{"compound": "Cu2PS4", "space_group": "I-42m", "system": "+1.2% biaxial strain in the (001) plane", "method": "r2SCAN meta-GGA", "cell parameter a [angstrom]": 5.542, "unit cell dimension c [angstrom]": 8.888, "crystal density [g/cc]": 3.483, "mean nearest-neighbor separation [angstrom]": 2.120, "distance from sulfur to the closest atom in its first coordination shell [angstrom]": 2.058, "distance from S to its farthest first-shell neighbor [angstrom]": 2.277}
{"compound": "1T-palladium diselenide", "method": "r2SCAN meta-GGA", "volume per atom [Å³/atom]": 21, "observed": "PdSe2 (Pbca): volume = 21.20 Å³/atom (diffraction)"}
{"compound": "NiSi2", "space_group": "Fm-3m", "system": "+2.25% biaxial strain in the (110) plane", "method": "HSE06 hybrid DFT", "DOS within ~0.2 eV of EF [states/eV per atom]": 0.247, "mean carrier speed at the Fermi energy [10⁵ m/s]": 7.493, "ΔE vs. the undeformed cell [meV per atom]": 10.99, "avg. in-plane stress (+ = tension) [GPa]": 6.018}
{"compound": "Sr2ZnO3", "space_group": "Immm", "method": "rigid-ion Morse (force field)", "Voigt–Reuss–Hill shear modulus [GPa]": 43.72, "Young's modulus (Voigt–Reuss–Hill average) [GPa]": 112.2, "ν_VRH": 0.283, "longitudinal wave speed cL in a polycrystal [km s⁻¹]": 5.205, "vt (polycrystal) [km s⁻¹]": 2.863, "Debye temperature from elastic constants [K]": 385.5}
{"compound": "Mo2Ru3Al", "space_group": "Cmmm", "method": "DFT (PBEsol)", "volume per atom [Å³/atom]": 14}
{"compound": "Li4HF3", "space_group": "Pm-3m", "method": "r2SCAN meta-GGA", "volume per atom [Å³/atom]": 8}
{"compound": "CaCo2As2", "space_group": "P-3m1", "method": "DFT-LDA", "formation energy per atom [eV atom⁻¹]": -0.5}
{"compound": "CdCN2", "space_group": "R-3m", "system": "+0.75% uniaxial strain along [1-100]", "method": "HSE06@PBE", "calculated lowest direct bandgap [eV]": 3.572}
{"compound": "V3GaO6", "space_group": "R3", "method": "MACE-MPA-0 (machine-learned potential)", "remark": "without LO-TO splitting", "ω_max(Γ) [cm^-1]": 696}
{"compound": "kesterite-type Cu2ZnGeTe4", "system": "+0.5% biaxial strain in the (110) plane", "method": "HISS", "volume per atom [Å³/atom]": 27}
{"compound": "InAlS2", "space_group": "C2/c", "method": "SG4", "volume per atom [Å³/atom]": 23}
{"compound": "Zn5HgO6", "space_group": "C2/m", "method": "SevenNet-l3i5 (machine-learned potential)", "frequency of the lowest Γ-point optical mode (negative values denote imaginary frequencies) [cm^-1]": -66.26}